Computed values

Within PBE+D3(BJ), a 2D form of CeTe3 in Cmcm, orthorhombic (2-layer-thick film) is found to have a work function Φ of 4.58 eV. The (0001) facet of α-Ti (11.3-Å-thick slab) was studied in DFT-LDA, where its work function Φ equals 4.69 eV. Experimentally, it has a work function of 4.6 eV ((0001) face).